Computed values

According to HSE06, Ga2Al2NP3 (11-20) (P3m1, No. 156) (slab thickness = 5.5 Å) has an ionization potential of 6.07 eV. At the r²SCAN level, Ga2PBi (110) (I-42d, No. 122) (slab thickness = 10.4 Å) shows a calculated smallest direct gap of 0.873 eV. At the HSE06 level, the (101) surface of Sr3Al2O6 (I4/mmm) (3.7 Å film) shows a calculated smallest direct gap of 4.231 eV. In the lab, bulk Sr3Al2O6 (Pa-3) shows a band gap of 6.3 eV. At the r²SCAN level, a Si-on-Al substitution in Ti2Pd9Al intermetallic (P4/mmm, No. 123) (substitution level 1/4) shows a substitution energy of 0.94 eV. At the PET-OMat-S (machine-learned potential) level, silver aluminum telluride (AgAlTe2) (I-42d, No. 122) shows a volume of 31.5 Å³ per atom. When AgAlTe2 (I-42d) is measured, the volume is 29.31 Å³/atom (diffraction). According to HSE06, the (11-20) surface of CsCaSbBr6 (P312) (11.0 Å film) has a calculated band gap of 3.59 eV. According to BLYP, a neutral missing Sc atom (site 3 of 3) in yttrium scandium indium nitride YSc3In2N6 (C2, No. 5) (36-atom supercell) (remark: doubtful: the moment doesn't fit the electron count, so bands are partly filled on this k-mesh) has a calculated widest gap near the Fermi level of 1.684 eV and a calculated gap between filled and empty levels of 0.000 eV. At the HSE06 level, the (110) surface of yttrium neptunium antimonide YNpSb2 (P4/mmm, No. 123) (slab thickness = 6.1 Å) shows a calculated band gap of 0.00 eV. At the HSE06 level, a neutral missing Mn atom in cesium manganese bromide (CsMnBr3) (P6_3/mmc, No. 194) (30-atom supercell) (remark: not the ground state) shows a calculated widest gap near the Fermi level of 2.608 eV, a calculated gap between filled and empty levels of 0.897 eV, a net spin moment of the cell of 23 μB and a largest spin moment on one atom of 4.551 μB. According to r²SCAN, a film with its surfaces parallel to the (100) planes of MgAg2Cu intermetallic (approximately 10 Å in thickness, {110}-oriented with respect to the parent tetragonal axes) has a work function of 4.01 eV. At the rev-vdW-DF2 level, neutral antisite Se on the S sublattice (next to 6 Cd) in Cd2SnS2Se (P3m1, No. 156) (24-atom simulation cell, with respect to the elemental phases) shows a defect formation energy of 0.30 eV. At the MS-B86bl level, a film with its surfaces parallel to the (0001) planes of CoCu4 intermetallic (parent-cubic {111} orientation, with a thickness of about 10 Å) shows a work function of 4.76 eV. According to GGA-PBEsol, LaTi2Ga4 (I4/mmm) has a calculated band gap of 0.00 eV. At the SevenNet-l3i5 (machine-learned potential) level, a neutral O vacancy in BaRuPtO6 (P312) (27-atom cell, from the pure elements) shows a defect formation energy of 1.81 eV. According to GGA-PBEsol, the niobium platinum germanide Nb4Pt5Ge5 (C2, No. 5) has a calculated widest gap near the Fermi level of 0.764 eV and a calculated gap between filled and empty levels of 0.764 eV. At the HISS level, the (110) surface of Rb2KCoH6 (Fm-3m) (5.9 Å film) shows an electron affinity of 1.12 eV.